Calculated properties

DFT (r2SCAN) gives PdTl2 in I4/mmm a volume of 23 Å³ per atom. In experiments on PdTl2 (I4/mcm), the volume is 21.58 Å³/atom (diffraction). DFT (r2SCAN) gives Ti7C6 in P-1, no. 2 a shear modulus of 178 GPa and a Young's modulus of 420 GPa. DFT (r2SCAN) gives Ge4Si5O18 in C2, no. 5 an energy of formation of -2.5 eV per atom. hybrid DFT (HSE06) gives ZnBaOTe in Cmcm, no. 63 a theoretical band gap of 2.5 eV.